Within PBEsol, Heusler GaMnCo2 in Fm-3m (uniaxially strained by +3% along [111]) (remark: without LO-TO splitting) is found to have a highest Γ-point phonon frequency of 272 cm^-1. In the lab, GaMnCo2 (Fm-3m) shows a highest zone-centre phonon of 260 cm⁻¹ (film, room-temperature infrared reflectance and transmittance). rock-salt MgSe in Fm-3m was studied in r²SCAN (remark: without LO-TO splitting), where its highest Γ-point phonon frequency equals 184 cm^-1. tetragonal AlSc2N3 in I4/mmm (external pressure of 4.5 GPa) was studied in PBEsol (remark: without LO-TO splitting), where its highest Γ-point phonon frequency equals 724 cm^-1. YZn3InO6 in R3m was studied in PBEsol (remark: without LO-TO splitting), where its highest Γ-point phonon frequency equals 696 cm^-1. cubic AuYBa2O6 in Fm-3m was studied in PBEsol (remark: without LO-TO splitting), where its highest Γ-point phonon frequency equals 730 cm^-1. β-nickel monoaluminide was studied in r²SCAN (remark: without LO-TO splitting), where its highest Γ-point phonon frequency equals 309 cm^-1. MnGa2Se4 in I-4 (-2.4% biaxial strain in the (001) plane) was studied in PET-OMat-S (machine-learned potential) (remark: without LO-TO splitting), where its highest Γ-point phonon frequency equals 238 cm^-1. Measurements on unstrained MnGa2Se4 (I-4) find a highest zone-centre phonon of 255.3 cm⁻¹ (single crystal, 295 K, polarised Raman). rhombohedral Zn4Co2Mn in R-3m was studied in PBEsol (remark: without LO-TO splitting), where its highest Γ-point phonon frequency equals 273 cm^-1. monoclinic MgGeP2O8 in C2/m was studied in PBEsol (remark: without LO-TO splitting), where its highest Γ-point phonon frequency equals 1221 cm^-1. Within PET-OMAD-S (machine-learned potential), trigonal Sn6SiC in P3m1 (remark: without LO-TO splitting) is found to have a highest Γ-point phonon frequency of 514 cm^-1. rhombohedral Al4In4SbAs7 in R3m was studied in PET-MAD-S 1.6 (machine-learned potential) (remark: without LO-TO splitting), where its highest Γ-point phonon frequency equals 373 cm^-1. hexagonal TiAs (titanium arsenide) in P-6m2 was studied in HISS (remark: without LO-TO splitting), where its highest Γ-point phonon frequency equals 256 cm^-1. monoclinic AlWO4 in C2/m ((010)-plane biaxial strain: +1%) was studied in PET-OMat-S+D3(BJ) (machine-learned potential) (remark: doubtful; without LO-TO splitting), where its highest Γ-point phonon frequency equals 822 cm^-1. Within PET-OMat-S+D3(BJ) (machine-learned potential), trigonal CdAgLaSb2 in P3m1 (external pressure of 3 GPa) (remark: without LO-TO splitting) is found to have a highest Γ-point phonon frequency of 158 cm^-1. hexagonal RbBrF2 in P63/mmc (under biaxial strain of +2% in the (0001) plane, other dimensions fixed) was studied in AM05 (remark: without LO-TO splitting), where its highest Γ-point phonon frequency equals 503 cm^-1. Within LDA, orthorhombic MgSO4 (magnesium sulfate) in Cmcm (external pressure of 7.5 GPa) (remark: without LO-TO splitting) is found to have a highest Γ-point phonon frequency of 1269 cm^-1. When MgSO4 (Pnma) at ambient pressure is measured, the highest zone-centre phonon is 1256 cm⁻¹ (powder, Raman spectroscopy). Within MACE-MPA-0 (machine-learned potential), tetragonal AlTiMg2 in P4/mmm (remark: without LO-TO splitting) is found to have a highest Γ-point phonon frequency of 301 cm^-1. tetragonal PtSrSi3 in I4mm (external pressure of 5 GPa) was studied in PBEsol (remark: without LO-TO splitting), where its highest Γ-point phonon frequency equals 396 cm^-1. tetragonal K2TeCl4I2 in I4/m was studied in r²SCAN (remark: without LO-TO splitting), where its highest Γ-point phonon frequency equals 263 cm^-1. Within r²SCAN, tetragonal MnPdLaGe2 in I-4m2 ((110)-plane biaxial strain: +2%) (remark: without LO-TO splitting) is found to have a highest Γ-point phonon frequency of 216 cm^-1. rhombohedral Al2CO (aluminum monoxycarbide) in R-3m ((10-10)-plane biaxial strain: +0.75%) was studied in PBEsol (remark: without LO-TO splitting), where its highest Γ-point phonon frequency equals 746 cm^-1. monoclinic Mn2CaP2 in P21/m was studied in PET-OMat-S (machine-learned potential) (remark: without LO-TO splitting), where its highest Γ-point phonon frequency equals 394 cm^-1. Within PET-OMAD-S (machine-learned potential), tetragonal Al3Rh2Ir in P4/mmm (remark: without LO-TO splitting) is found to have a highest Γ-point phonon frequency of 391 cm^-1. Within PBEsol, monoclinic AlGa3InAs2Sb3 in Cm (external pressure of 3 GPa) (remark: without LO-TO splitting) is found to have a highest Γ-point phonon frequency of 340 cm^-1.